Simulation summary

Within PBE, a neutral H interstitial in ZrTaC2 (space group R-3m) (28-atom cell) is found to have an electronic DOS in a window of about ±0.4 eV centered on the Fermi energy of 0.270 states/eV per atom.
Within PBE, the (11$\bar{2}$0) facet of CoFe (space group P$\bar{6}$m2) (slab thickness = 8.6 Å) (remark: doubtful) is found to have an E$_{surf}$ of 3.4 J/m^2.
The (010) facet of Hf$_{2}$ZrCN$_{2}$ (space group Imm2) (slab thickness = 6.8 Å) was studied in PBEsol, where its electronic DOS in a window of about ±0.2 eV centered on the Fermi energy equals 0.248 states/eV per atom.
Within HSE06, a sheet of Ge2SSe (space group Pmc21) (2 layers) is found to have a calculated smallest valence-to-conduction band gap at the same k-point of 1.906 eV. As measured, bulk Ge2SSe (alloy, Pnma) has a smallest direct gap of 1.38 eV (polarised absorption and photoreflectance).
Within r2SCAN, Ga at the Al position (site 2 of 5) in WCrAl$_{10}$ (space group P312) (1/30 substitution) is found to have a substitution energy of 0.5 eV.
ordered Ge$_{0.5}$SiSn$_{0.5}$C (space group P3m1) was studied in PET-OMAD-S (machine-learned potential) (remark: without LO-TO splitting), where its highest optical phonon frequency at Γ equals 777 cm^-1.
Within MACE-MPA-0 (machine-learned potential), the (100) facet of Li$_{2}$AuNiO$_{4}$ (space group I$\bar{4}$m2) (slab thickness = 8.6 Å) is found to have an E$_{surf}$ of 0.3 J/m^2.
rock-salt CsCl (space group Fm-3m) was studied in PBEsol, where its calculated band gap equals 4.9 eV. In the lab, CsCl (CsCl type, Pm-3m) shows a band gap of 8.3 eV (mostly low-temperature values).
A neutral Li interstitial in cubic SrF2 (space group Fm-3m) (24-atom cell, F-rich) was studied in SevenNet-l3i5 (machine-learned potential), where its formation enthalpy equals 1.6 eV.
Within PET-MAD-S 1.6 (machine-learned potential), ordered Hf$_{0.25}$Zr$_{0.75}$C (space group Cmmm) is found to have a cell volume per atom of 13 Å³/atom.
Neutral interstitial Li in Li$_{2}$Si (space group R$\bar{3}$m) (Si-rich limit, 24-atom supercell) was studied in PBEsol, where its formation enthalpy equals -0.4 eV.
ordered Hf$_{0.5}$Ti$_{0.5}$V$_{2}$H$_{4}$ (space group I$\bar{4}$) was studied in r2SCAN, where its formation energy equals -0.3 eV per atom.
Within PBE, a (100) surface slab of MnP (around 8 angstroms thick, outermost phosphorus swapped out for tellurium) is found to have an electronic DOS in a window of about ±0.2 eV centered on the Fermi energy of 0.714 states/eV per atom, a spin polarisation in the vicinity of the Fermi level of -36.60 % and a maximum site-projected spin moment of 2.754 μ_B.
A neutral Au vacancy (next to 10 Au and 2 Sn) in Au5Sn (space group R32) (24-atom cell, Sn-rich) was studied in PET-OMAD-S (machine-learned potential), where its formation enthalpy equals 0.4 eV.
Within PBEsol, W₂Nb₂AsP₃ (space group Fmm2, orthorhombic) is found to have an electronic DOS in a window of about ±0.4 eV centered on the Fermi energy of 0.391 states/eV per atom.
The (001) facet of NaCl-type AgCl (slab thickness = 5.4 Å) was studied in HSE03, where its calculated band gap equals 2.6 eV. In experiments on bulk AgCl (Fm-3m), the band gap is 3.0 eV.